Simulation summary

crystal  symmetry  method  result  experiment
AlWO4  C2/m, no. 12  r²SCAN+U  density 7.67 g/cm³; energy above competing phases -18 meV/atom  density = 7.69 g/cm³ (single crystal)
D03 Fe3Ge  -  r2SCAN  largest atomic moment 2.71 μB; magnetisation 1.76 T; size of the spin polarisation at Fermi level 47 %; lead of parallel spins over the best other order 96 meV per magnetic atom  saturation moment per atom = 1.323 μB (saturation magnetisation); Fe3Ge (Pm-3m): ordered moment = 2.2 μB (for Fe, magnetization and Mossbauer spectroscopy)